DFT results

Calculations on a neutral F vacancy (site 1 of 2) in Ta<sub>2</sub>O<sub>2</sub>F<sub>3</sub> (C2/c) (28-atom cell) with PBE (remark: doubtful) yield a density of states N(E) averaged over approximately E<sub>F</sub> ± 0.4 eV of 0.407 states/eV per atom.
With r2SCAN, we obtain for MoTe2 (Pa-3) (remark: doubtful: it includes the strain energy of another functional's geometry) an enthalpy of formation of -0.06 eV atom⁻¹. When MoTe2 (P21/m) is measured, the formation enthalpy is -84 kJ/mol (powder, 298.15 K, quoted from O'Hare and Hope).